DFT results

| crystal | symmetry | case | measured | theory | remark | result |
|---|---|---|---|---|---|---|
| LiTaIrAl | F-43m | - | - | r2SCAN | - | lattice parameter a 6.128 Å; mass density 11.75 g cm⁻³; ⟨dNN⟩ 2.654 Å; shortest center-to-vertex distance in the Li coordination polyhedron 2.654 Å; distance from lithium to the furthest atom in its first coordination sphere 2.654 Å |
| KZrF5 | Immm | under biaxial strain of -1.5% in the (001) plane | - | r2SCAN | - | lattice parameter a 4.125 Å; unit cell dimension b 7.305 Å; cell parameter along the c axis 9.127 Å; mass density 2.720 g cm⁻³; ⟨dNN⟩ 2.080 Å; shortest center-to-vertex distance in the Zr coordination polyhedron 1.973 Å |
| GeTiO4 | Cc | under biaxial strain of -2% in the (100) plane | - | r2SCAN | - | lattice parameter a 5.676 Å; mass density 2.598 g cm⁻³; ⟨dNN⟩ 1.746 Å; shortest center-to-vertex distance in the O coordination polyhedron 1.734 Å; distance from oxygen to the furthest atom in its first coordination sphere 1.807 Å; strain along the (100) plane normal 1.460 % |
| Na2TiCrSe4 | P2/m | - | - | r2SCAN | - | lattice parameter a 6.589 Å; unit cell dimension b 3.783 Å; cell parameter along the c axis 7.147 Å; mass density 4.522 g cm⁻³; ⟨dNN⟩ 2.685 Å; β (conventional cell) 107.8 degrees |
| PbSiO4 | C2221 | - | - | r2SCAN | doubtful: two programs disagree under PBEsol | lattice parameter a 6.183 Å |
| L12 TiZn3 | - | - | a = 3.932 Å (diffraction) | PBEsol | - | lattice parameter a 3.856 Å; mass density 7.066 g cm⁻³; ⟨dNN⟩ 2.727 Å; average distance from Zn to its 12 nearest neighbors 2.727 Å |
| ZnIn2SnO6 | R3 | +1.2% uniaxial strain along [0001] | - | r2SCAN | - | lattice parameter a 5.383 Å; cell parameter along the c axis 14.50 Å; mass density 6.978 g cm⁻³; ⟨dNN⟩ 2.053 Å; shortest center-to-vertex distance in the Zn coordination polyhedron 2.031 Å; distance from zinc to the furthest atom in its first coordination sphere 2.031 Å |
| ZnCdCl4 | P2221 | - | - | r2SCAN | doubtful: two programs disagree under PBEsol | lattice parameter a 5.572 Å; cell parameter along the c axis 5.495 Å |